{"formula": "titanium monosilicide", "sg": "Cmmm", "xc": "PET-OMAD-S (machine-learned potential)", "volume [Å³ per atom]": 14}
{"formula": "TaWSe4", "case": "neutral W vacancy (V_W) in a sheet, 36-atom cell, from the pure elements", "xc": "SevenNet-l3i5 (machine-learned potential)", "formation energy [eV]": 2.2}
{"formula": "FeCo2(0001) surface", "sg": "P-3m1", "case": "12.3 Å film", "xc": "DFT (LDA)", "remark": "doubtful: it includes the strain energy of another functional's geometry", "surface energy [J/m²]": 2.8}
{"formula": "ullmannite-type NiSbSe", "expt.": "a = 6.09 Å", "xc": "DFT-PBEsol", "lattice constant a [Å]": 6.028, "density [g/cm³]": 7.867, "mean distance to the nearest neighbour [Å]": 2.476, "shortest distance between two atoms [Å]": 2.440}